Calculated properties

Ca2MgC3O9 in C2221 by r2SCAN → volume 12 Å³/atom
magnesium sulfide (MgS) in P63/mmc by r2SCAN+rVV10 → volume 21 Å³/atom [measured: MgS (Fm-3m): volume = 17.61 Å³/atom (diffraction)]
CdCu2GeSe2S2 in C2 by r2SCAN → volume 21 Å³/atom
iron tetrafluoride (FeF4) in Fdd2 by r2SCAN+U → volume 12 Å³/atom
Ti4Au3Li5O12 in C2/m by HSE06 → volume 10 Å³/atom
Mo2Ti3AlN3 in P4/mmm by r2SCAN → volume 12 Å³/atom
AgHg2GaTe4 in Pc by r2SCAN+rVV10 → volume 32 Å³/atom
Ac2HPO2 in Pbcm by r2SCAN+D4 → volume 19 Å³/atom
CdMg2As2 in I41/acd by r2SCAN → volume 24 Å³/atom
SnCoY in P-62m by r2SCAN → volume 20 Å³/atom
CdAg2O4 in I41/amd by r2SCAN → volume 14 Å³/atom